Simulation summary

CsHg2 (space group Imma) by r2SCAN, from the optical spectrum => Drude plasma frequency 2.76 eV
tetragonal BaNi2As2 (space group I4/mmm) by r2SCAN, from the optical spectrum => Drude plasma frequency 4.54 eV; vs measured: plasma energy 4.33 eV (roughly, in the basal plane, from the sum rule up to 7,500 cm⁻¹, at 300 K, by optical reflectance, on a single crystal)
LiMg2Ga (space group Fm-3m) by r2SCAN, from the optical spectrum => Drude plasma frequency 3.79 eV
V2CrB6 (space group P6/mmm), wavelength: 633, thickness: 10 by PBEsol, from the optical spectrum => Drude plasma frequency 3.99 eV
LuMgPd2 (space group Fm-3m) by r2SCAN, from the optical spectrum => Drude plasma frequency 6.92 eV
LiCu4As (space group Cmcm) by r2SCAN+rVV10, from the optical spectrum => Drude plasma frequency 4.94 eV
AgBr4 (space group R-3m) by r2SCAN, from the optical spectrum => Drude plasma frequency 2.49 eV
Na8PdBi7Sb2 (space group P4/mmm) by r2SCAN+rVV10, from the optical spectrum => Drude plasma frequency 6.69 eV
ScNi4P2 (space group P42/mnm), wavelength: 633, thickness: 10 by PBEsol, from the optical spectrum => Drude plasma frequency 2.94 eV
Mg5Hg4Sb (space group P4/mmm) by r2SCAN+rVV10, from the optical spectrum => Drude plasma frequency 8.36 eV
CaMg2 (space group P63/mmc), wavelength: 250, thickness: 10 by PBE, from the optical spectrum => Drude plasma frequency 4.41 eV
Li9Hg (space group R-3m), wavelength: 555, thickness: 10 by PBEsol, from the optical spectrum => Drude plasma frequency 5.43 eV
CaPd2Sn (space group Fm-3m) by r2SCAN, from the optical spectrum => Drude plasma frequency 6.42 eV
CsCu2S2 (space group I4/mmm) by r2SCAN+rVV10, from the optical spectrum => Drude plasma frequency 2.40 eV
KIr2Sb2 (space group I4/mmm) by r2SCAN+rVV10, from the optical spectrum => Drude plasma frequency 3.28 eV
LiMgPdSi (space group F-43m) by r2SCAN, from the optical spectrum => Drude plasma frequency 6.53 eV
MgAg5Zn4 (space group C2/m) by r2SCAN, from the optical spectrum => Drude plasma frequency 5.18 eV
MgPdSn (space group P4/nmm) by r2SCAN, from the optical spectrum => Drude plasma frequency 6.12 eV
SrPdSn3 (space group I4mm) by r2SCAN, from the optical spectrum => Drude plasma frequency 4.65 eV
Ti3SnC (space group Pm-3m), wavelength: 450, thickness: 10 by PBEsol, from the optical spectrum => Drude plasma frequency 1.94 eV
Na4TlSe (space group Cmcm), wavelength: 633, thickness: 10 by PBE, from the optical spectrum => Drude plasma frequency 2.74 eV
Mg5PdAl3 (space group P-62m) by r2SCAN, from the optical spectrum => Drude plasma frequency 5.98 eV
Sr2CaPd2 (space group R-3) by r2SCAN, from the optical spectrum => Drude plasma frequency 2.30 eV
NaGe (space group P4/mmm) by r2SCAN, from the optical spectrum => Drude plasma frequency 8.34 eV